Experimentally, Ge3 Nb5 (I4/mcm) has a = 10.146, c = 5.136 Å (W5Si3 type). When Ge3 Nb5 (I4/mcm) is calculated with optB86b-vdW, the lattice constant a is 10.167 Å and the lattice constant c is 5.129 Å. We ran B3LYP on GdCOB (Cm) and found that its spin moment of Gd is 6.84 μB. As measured, Pb3 Sc5 (P63/mcm) has a volume of 23.90 Å³/atom (diffraction). We ran PBE+D3 on Pb3 Sc5 (P6_3/mcm) and found that its volume is 23.5 Å³ per atom. We ran PBE0 on gadolinium gallium garnet (Ia-3d) and found that its spin moment of Gd is 6.89 μB.